DFT results

M'-YTaO4 (P2/c) was studied in r²SCAN+D3(BJ), where its calculated largest spacing between adjacent energy levels near the Fermi level equals 4.586 eV and its calculated occupied-unoccupied gap equals 4.586 eV. Experimentally, it has an optical gap of 5.1 eV (at an unstated temperature, from absorption and luminescence, on a powder).

A substitutional As impurity at the Te site (As_Te) (site 2 of 2) in ordered CdS0.25Te0.75 (Pmn21, orthorhombic) (As doping level: 16.7%) was studied in DFT (PBEsol), where its calculated largest spacing between adjacent energy levels near the Fermi level equals 0.520 eV and its calculated occupied-unoccupied gap equals 0.000 eV.

Neutral antisite Se on the Te sublattice (Se_Te) (site 2 of 2) in Ge7S3Se2Te2 (Cm, monoclinic) (supercell of 42 atoms) was studied in hybrid DFT (HSE06), where its calculated largest spacing between adjacent energy levels near the Fermi level equals 0.472 eV and its calculated occupied-unoccupied gap equals 0.472 eV.

Within HSE06+D3(BJ), a substitutional P impurity at the S site (P_S) (site 1 of 2) in In6TeS2Se3 (P3m1, trigonal) (P doping level: 12.5%) is found to have a calculated largest spacing between adjacent energy levels near the Fermi level of 0.618 eV, a calculated occupied-unoccupied gap of 0.154 eV, a net spin magnetization integrated over the cell of 1 Bohr magnetons and a largest atomic spin magnetic moment of 0.353 Bohr magnetons.

Within hybrid DFT (HSE06), a neutral Ga vacancy (V_Ga) (site 6 of 8) in a sheet of ordered GaTe0.5Se0.25S0.25 (supercell of 32 atoms) (remark: doubtful) is found to have a calculated largest spacing between adjacent energy levels near the Fermi level of 0.974 eV, a net spin magnetization integrated over the cell of 0.000 Bohr magnetons and a largest atomic spin magnetic moment of 0.000 Bohr magnetons.

Within HISS, a substitutional Sr impurity at the In site (Sr_In) in corundum-type In2O3 (R-3c, rhombohedral) (1 out of 16) is found to have a calculated largest spacing between adjacent energy levels near the Fermi level of 3.114 eV, a calculated occupied-unoccupied gap of 0.000 eV, a net spin magnetization integrated over the cell of 1 Bohr magnetons and a largest atomic spin magnetic moment of 0.186 Bohr magnetons. Experiment gives undoped In2O3 (corundum type, R-3c) a band gap of 3.0 eV (approximate).

Within HISS, a substitutional S impurity at the Te site (S_Te) (site 2 of 7) in ordered Cd0.125Zn0.875Se0.125Te0.875 (P1, triclinic) (1 out of 14) is found to have a calculated largest spacing between adjacent energy levels near the Fermi level of 2.229 eV and a calculated occupied-unoccupied gap of 2.229 eV.

Within HISS, a substitutional S impurity at the O site (S_O) (site 3 of 3) in Ti2FeKO6 (C2/c, monoclinic) (1 out of 24) (remark: not the ground state) is found to have a calculated largest spacing between adjacent energy levels near the Fermi level of 3.619 eV, a calculated occupied-unoccupied gap of 3.619 eV, a net spin magnetization integrated over the cell of 20 Bohr magnetons and a largest atomic spin magnetic moment of 4.031 Bohr magnetons.

A neutral Zn vacancy in ScZnGaO4 (R3m) (28-atom cell) was studied in hybrid DFT (HSE06), where its calculated largest spacing between adjacent energy levels near the Fermi level equals 2.593 eV, its calculated occupied-unoccupied gap equals 1.364 eV, its net spin magnetization integrated over the cell equals 2 Bohr magnetons and its largest atomic spin magnetic moment equals 0.541 Bohr magnetons.

A neutral Ga-on-In antisite in Sc2InGa2N5 (R-3m) (40-atom cell) was studied in B3PW91, where its calculated largest spacing between adjacent energy levels near the Fermi level equals 2.434 eV and its calculated occupied-unoccupied gap equals 2.434 eV.

ordered Mg2Sn0.5Si0.5O4 (P3m1, trigonal) was studied in hybrid DFT (HSE06), where its calculated largest spacing between adjacent energy levels near the Fermi level equals 4.808 eV and its calculated occupied-unoccupied gap equals 4.808 eV.

A substitutional K impurity at the Sr site (K_Sr) in SrBaNCl (R3m, rhombohedral) (1 out of 7) was studied in hybrid DFT (HSE06), where its calculated largest spacing between adjacent energy levels near the Fermi level equals 1.974 eV, its calculated occupied-unoccupied gap equals 0.219 eV, its net spin magnetization integrated over the cell equals 1 Bohr magnetons and its largest atomic spin magnetic moment equals 0.233 Bohr magnetons.